Simulation summary

Within r²SCAN, As2 In1 Te2 Y3 (space group R3m, #160) is found to have a bulk modulus of 24 GPa.
Within r2SCAN, at 300 K with vibrations, Be2 Mg1 N2 (space group P-3m1, #164) is found to have a volume at 300 K with vibrations by r2SCAN of 7.71 Å³ per atom. Measurements on it find a volume of 7.70 Å³/atom (diffraction).
C40 TaSi2 (space group P6222) was studied in r2SCAN+rVV10, where its formation energy equals -0.49 eV/atom. In the lab, TaSi2 (P6222) shows a formation enthalpy of -0.4118 eV/atom (298 K).
Ho2Ni2Pb (space group Cmmm) was studied in r²SCAN (remark: 4f moments left out), where its magnetic moment equals 0.00 μB/atom.
Within r²SCAN, C1 Ta1 Ti1 (space group F-43m, #216) is found to have a volume of 13.5 Å³/atom.
Within HSE, Bi1 O6 Sc1 Sn1 (space group P42nm, #102) is found to have a calculated least direct gap of 2.38 eV and a calculated band gap with spin-orbit coupling of 2.42 eV.
H_i in N48 W31 (space group P-31m, #162) was studied in BEEF-vdW, where its binding energy of one added H atom equals 1.92 eV, its volume that one added H atom takes up equals 0.2 Å³ and its change of the cell's net moment with one H atom added equals 0.00 μB.
Within r²SCAN, a 2H-WS2(0001) slab (space group P63/mmc, #194) is found to have an ionization potential of 5.60 eV. As measured, WS2 (R3m) has an ionisation energy of 5.74 eV (film, 1 layer).
Within r²SCAN, Al2 Be1 O6 Si1 (space group P-1, #2) is found to have a magnetic moment of 0.00 μB/atom.
La1 Se2 U1 (space group R-3m, #166) was studied in PET-OMat, on slabs that it relaxed and DFT didn't, where its mean surface energy of the equilibrium shape, from slabs that a learned potential alone relaxed equals 0.50 J/m², its share of the equilibrium shape on its main form of face, from slabs that a learned potential alone relaxed equals 100 %, its flatness of the equilibrium shape, from slabs that a learned potential alone relaxed equals 1, its elongation of the equilibrium shape, from slabs that a learned potential alone relaxed equals 1 and its sphericity of the equilibrium shape, from slabs that a learned potential alone relaxed equals 0.81.
Within r²SCAN, Ge7 Ru13 Ti8 (space group R3m, #160) is found to have a calculated band gap of 0.00 eV.
Within HSE, Lu2 Mg3 O6 (space group Fddd, #70) is found to have a calculated band gap of 5.81 eV.